[PET-OMat-S (machine-learned potential)] Ni2Ge (dinickel germanide) [No. 194], -2% equibiaxial strain in (0001): average volume per atom = 12 Å^3/atom
[MACE-MPA-0 (machine-learned potential)] Sn2Au2InPd [No. 160] (remark: without LO-TO splitting): top zone-centre optical mode = 157 cm^-1
[PBEsol] Cd4MgZnSe5Te [Cm], -3% biaxial strain in the (001) plane: wavenumber of the lowest-lying optical phonon at the Brillouin zone centre (negative if imaginary) = 28.61 cm^-1
[r2SCAN] YSc2In2N5 [R-3m], -2.25% biaxial strain in the (0001) plane: lattice constant a = 3.238 Å, c-axis lattice parameter = 40.15 Å, density = 6.537 g/cc, mean distance to the closest neighbouring atom = 2.287 Å, min. Sc–1NN distance = 2.249 Å, maximum distance from Sc to its first-shell neighbors = 2.277 Å
[vdW-DF2] Sn2Ir2Ag [No. 164]: formation enthalpy = 0.1 eV/atom
[HSE06] Ag2CoSiO4 [I-42m]: formation enthalpy = -1.5 eV/atom
[r2SCAN] InAl5P6 [R3]: electron effective mass m* = 0.33 m0
[r2SCAN] In2Rh4NbTa3 [No. 38], +1.6% biaxial strain parallel to (010), zero out-of-plane strain (remark: without LO-TO splitting): top zone-centre optical mode = 233 cm^-1
[r2SCAN] InAgRb2F6 [No. 225]: average volume per atom = 18 Å^3/atom
[r2SCAN] Zn5PbS4Te2 [No. 8]: electron effective mass m* = 0.39 m0
[PET-OMat-S (machine-learned potential)] NiHfAs [No. 194]: average volume per atom = 16 Å^3/atom
[LDA] AlCo2Cr [No. 225], +1% equibiaxial strain in (001): net magnetic moment μ = 0.8 μB per atom [experiment: unstrained AlCo2Cr (Fm-3m): saturation moment per atom = 0.388 μB (at 4.2 or 5 K)]
[LDA] IrZn2Ge [P63/mmc] (remark: doubtful: it includes the strain energy of another functional's geometry): formation enthalpy = -0.2 eV/atom
[HSE06] Co3V [No. 221]: average volume per atom = 10 Å^3/atom [experiment: Co3V (P6/mmm): volume = 11.21 Å³/atom (diffraction)]
[HSE06] Hg6SnS3Te4 [No. 8]: calculated min. direct gap = 1.120 eV
[r2SCAN] chalcopyrite zinc silicon nitride, +1.2% equibiaxial strain in (001): average κL at 300 K = 45.49 W/(m K), basal-plane (⊥ c) lattice thermal conductivity at T = 300 K = 44.31 W/(m K), lattice thermal conductivity κL along c at 300 K = 47.84 W/(m K), mean κ_lat of the monoisotopic crystal at T = 300 K = 47.48 W/(m K)
[HLE17] SnGeSi [No. 164], +3% equibiaxial strain in (0001): calculated Eg = 0.0 eV
[PBEsol on HSE06 bands + spin-orbit coupling] half-Heusler RhScTe: directionally averaged electron mobility at 300 K = 132.6 cm2/V·s, orientation-averaged mobility of holes at 300 K = 558.6 cm2/V·s
[LDA] GeTe (germanium monotelluride) [No. 166]: electronic DOS in a window of about ±0.4 eV centered on the Fermi energy = 0.130 states/eV per atom, energy per atom referenced to the R3m structure = 8.79 meV/atom
[r2SCAN] K2PI5 [No. 107]: density = 3.533 g/cc, mean distance to the closest neighbouring atom = 2.986 Å, lattice constant a = 8.450 Å, c-axis lattice parameter = 9.789 Å, average distance from the I site to its first coordination shell = 2.745 Å
[SOGGA] BiTeF [No. 186] (remark: without LO-TO splitting): top zone-centre optical mode = 215 cm^-1
[optB88-vdW] Cu2ZnSnS4 [I-42m] (remark: without LO-TO splitting): top zone-centre optical mode = 315 cm^-1 [experiment: Cu2ZnSnS4 (I-4): highest zone-centre phonon = 352 cm⁻¹ (single crystal, polarised Raman scattering)]
[r2SCAN] NbZr2HfN4 [No. 156]: density = 9.148 g/cc, mean distance to the closest neighbouring atom = 2.244 Å, lattice constant a = 3.116 Å, c-axis lattice parameter = 11.01 Å, Nb-site bond length averaged over the 6 nearest neighbours = 2.232 Å
[vdW-DF3-opt1] AgCd [No. 129], at the lattice parameters of AuAg: electronic DOS in a window of about ±0.2 eV centered on the Fermi energy = 0.261 states/eV per atom, average electron speed at the Fermi level = 12.13 10⁵ m/s